Calculated properties

Formula & Symmetry & Case & experiment & Method & Result \\
\hline
copper manganese fluoride (CuMnF₄) & I4/mcm, tetragonal & - & - & r²SCAN+rVV10 & formation enthalpy -2.40 eV/atom \\
strontium beryllium arsenide (SrBe₂As₂) & P3̄m1, trigonal & - & - & GGA-PBE & formation enthalpy -0.58 eV/atom \\
OsTeS & P213 & - & - & GGA-PBE & calculated energy gap 0.11 eV \\
NaPbP2Se6 & Pc & - & - & r²SCAN & mean atomic volume 25.9 Å^3/atom \\
PSBr₇ & C2/m, monoclinic & - & - & r²SCAN+D4 & formation enthalpy -0.18 eV/atom \\
La2MoO6 & I41/acd & - & optical gap = 3.65 eV (at an unstated temperature, by reflection spectroscopy, on a powder) & DD-r²SCANH with spin-orbit coupling & calculated energy gap 4.84 eV \\
BaHfS₃ (barium hafnium sulfide) & Pnma, orthorhombic & - & - & r²SCAN+rVV10 & ρ 5.62 g/cm^3; decomposition energy ΔEd (compound minus competing phases) -28 meV atom⁻¹; cohesive energy (E_coh) 5.79 eV/atom \\
LaSeS & C2/m, monoclinic & anion: S & - & r²SCAN & hydrolysis energy (forming H₂S) -0.37 eV per H₂O \\
potassium barium bismuth chloride (KBaBiCl₆) & P3̄1c, trigonal & - & - & r²SCAN+rVV10 & calculated energy gap 4.31 eV \\
orthorhombic bismuth ferrite & - & - & BiFeO3 (perovskite): saturation moment per atom = 0.01 μB (in a saturating field, 5 K, weak ferromagnetism of canted antiferromagnet, epitaxial film, SQUID magnetometry) & HSE & magnetic moment 0.00 Bohr magnetons per atom \\
silver cadmium gallium sulfide (AgCd₂GaS₄) & I4̄, tetragonal & - & - & HSEsol & magnetic moment 0.00 Bohr magnetons per atom \\
plutonium silicide (Pu₃Si) & Pm3̄m, cubic & - & - & r²SCAN & mean atomic volume 23.8 Å^3/atom \\
lithium tantalum nitride (LiTaN₂) & I4₁/amd, tetragonal & no spin & - & r²SCAN & calculated minimum direct energy gap 0.61 eV \\
HfTaTeI₇ & P1̄, triclinic & - & - & HSE & calculated minimum direct energy gap 0.82 eV \\
vanadium aluminum carbide (V₃AlC) & Pm3̄m, cubic & - & - & r²SCAN & formation enthalpy -0.35 eV/atom \\
NaNb3O8 & Pmmn & - & volume = 14.05 Å³/atom (diffraction) & r²SCAN & mean atomic volume 14.2 Å^3/atom \\
barium cerium selenide (Ba₃CeSe₇) & Imm2, orthorhombic & - & - & HSE & calculated minimum direct energy gap 1.85 eV \\
cesium lithium silicide (Cs₃LiSi₅) & P4mm, tetragonal & - & - & r²SCAN & formation enthalpy -0.04 eV/atom \\
PbMn2O4 & Ama2 & - & - & r²SCAN & mean atomic volume 12.5 Å^3/atom \\
cobalt iron oxide (CoFeO₃) & C2/m, monoclinic & - & - & r²SCAN+U & mean atomic volume 10.8 Å^3/atom \\
Ba2Hf2O5Cl2 & I4/mmm & - & - & optB86b-vdW & formation enthalpy -3.29 eV/atom \\
LiNiF4 & Cmm2 & - & - & r²SCAN+U & mean atomic volume 10.2 Å^3/atom \\
rhodium selenide (Rh₂Se₃) & Pbcn, orthorhombic & no spin & - & r²SCAN+rVV10 & mean atomic volume 18.1 Å^3/atom \\
potassium manganese sulfide (K₂Mn₃S₄) & Ibam, orthorhombic & - & K2Mn3S4 (orthorhombic): density = 2.85 g/cm³ (single crystal, pycnometry) & r²SCAN & ρ 2.93 g/cm^3; decomposition energy ΔEd (compound minus competing phases) -48 meV atom⁻¹; cohesive energy (E_coh) 3.88 eV/atom \\
Mg₂Ni₃Bi intermetallic & P6₃/mmc, hexagonal & - & - & r²SCAN & mean atomic volume 15.7 Å^3/atom \\
alpha-osmium tetraphosphide & - & - & density = 6.78 g/cm³ (r (CdP4 type), 298 K, X-ray density) & r²SCAN & ρ 6.72 g/cm^3; decomposition energy ΔEd (compound minus competing phases) 17 meV atom⁻¹; cohesive energy (E_coh) 4.78 eV/atom \\
K3VO4 & Pmn21 & - & - & HSE & calculated minimum direct energy gap 5.40 eV \\
Nb2O5 & Cmm2 & - & Nb2O5 (U3O8 type): band gap = 3.3 eV & HSE & calculated energy gap 3.46 eV \\
Li₆PdBr₆Cl₂ & Fm3̄m, cubic & - & - & r²SCAN & ρ 3.70 g/cm^3; decomposition energy ΔEd (compound minus competing phases) 31 meV atom⁻¹; cohesive energy (E_coh) 3.15 eV/atom \\
Sr2CoSbO6 & C2/m & no spin & - & r²SCAN+U & ρ 6.36 g/cm^3 \\
PdICl & Pca21 & - & - & r²SCAN+rVV10 & ρ 5.51 g/cm^3; cohesive energy (E_coh) 2.86 eV/atom \\
CsTi2Se2 & I4/mmm & - & - & r²SCAN & maximum local magnetic moment 0.92 μ_B; saturation magnetisation μ_0M_s 0.00 T; magnitude of the spin polarisation of the Fermi-level density of states 0.0 %; energy by which FM order is favored over the best competing order -20 meV per magnetic atom \\